Simulation summary

Formula, Symmetry, System, expt., Method, Remark, Magnetic moment [μB per atom]
NbWVO9, "P3m1, No. 156", -, -, hybrid DFT (HSE06), -, 0.17
CoPd5, "Cmmm, No. 65", -, -, DFT-LDA, -, 0.60
Nb2W3Co4, "P-3m1, No. 164", -, -, DFT (r2SCAN), -, 0.90
MnFeZn4, "P4/mmm, No. 123", -, -, DFT-LDA, -, 0.71
CoAgInSe3, "Cm, No. 8", -, -, hybrid DFT (HSE06), not the ground state, 0.50
ordered TiZn0.75Hg0.25, "I4/mmm, No. 139", -, -, BEEF-vdW, -, 0.37
CrAu4, "C2/m, No. 12", +1.5% biaxial strain in the (001) plane, -, DFT-LDA, -, 0.00
BaSrCrTaO6, "F-43m, No. 216", at 8 GPa, -, mTASK, not the ground state, 0.30
Y3Co2Ga, P4/mmm, -2.25% biaxial strain in the (001) plane, -, DFT-LDA, -, 0.13
VCu3, Pm-3m, -, -, WC, -, 0.74
FeNi5, "Cmmm, No. 65", on the lattice of PdNi5, -, vdW-DF-C09, -, 1.00
AgNiZn2, "P4/mmm, No. 123", on the lattice of RhNiZn2, -, r2SCAN+rVV10, -, 0.00
AcCuSeO6, P312, -, -, r2SCAN+rVV10, -, 0.22
V3S3SeTe2, "Cm, No. 8", on the lattice of Mo3S3SeTe2, -, HISS, -, 0.33
LaGd2In, "P4/mmm, No. 123", -, -, hybrid DFT (HSE06), not the ground state, 3.75
cubic perovskite barium ruthenate, "Pm-3m, No. 221", -, saturation moment per atom 0.16 μB (3C cubic perovskite), OFR2, doubtful, 0.38
Na2AuCoO4, Cm, -0.75% biaxial strain in the (100) plane, -, hybrid DFT (HSE06), -, 0.00
Ba2OsBiO6, "R-3, No. 148", at 3 GPa, -, r2SCAN+SOC, not the ground state, 0.29
PtNi, "R-3m, No. 166", +1% biaxial strain in the (11-20) plane, "unstrained PtNi (disordered, Fm-3m): saturation moment per atom 0.25 μB (disordered, vibrating sample magnetometer)", hybrid DFT (HSE06), -, 0.59
1T-Gd2CCl2, -, -, -, LDA+U, -, 2.80
EuMnSbF, "Pmmn, No. 59", at 4.5 GPa, -, DFT (PBEsol), -, 0.00
SrMn2P2, "P-3m1, No. 164", on the lattice of CaMn2P2, -, hybrid DFT (HSE06), doubtful: it relaxed to a cell whose proportions differ from the given one's by over 8%, 2.00
LiSrCuF6, "P312, No. 149", +2.25% uniaxial strain along [1-100], -, WC, -, 0.22
MnZnSn, "P4/nmm, No. 129", on the lattice of MnZnGe, -, hybrid DFT (HSE06), -, 1.25
V2MoFe, "F-43m, No. 216", -, -, mBEEF, doubtful, 0.26
TiFeCoSi, "F-43m, No. 216", -, saturation moment per atom 0.3108 μB (magnetometry), MS-B86bl, -, 0.25
Fe3Ge, Fm-3m, +3% biaxial strain in the (110) plane, unstrained Fe3Ge (Fm-3m): saturation moment per atom 1.323 μB (saturation magnetisation), r2SCAN+rVV10, -, 1.87
SnVS4, R3m, -, -, r2SCAN+D3(BJ), -, 0.17
NiCuIn, "F-43m, No. 216", on the lattice of NiAuIn, -, DFT (PBEsol), -, 0.00
Ni2TaPO7, "Cm, No. 8", -, -, hybrid DFT (HSE06), not the ground state, 0.36
Ni2VPO7, "Cm, No. 8", -, -, HISS, -, 0.36
Mg3MnFe2Pt6, "Cmmm, No. 65", -, -, DFT-LDA, not the ground state, 0.91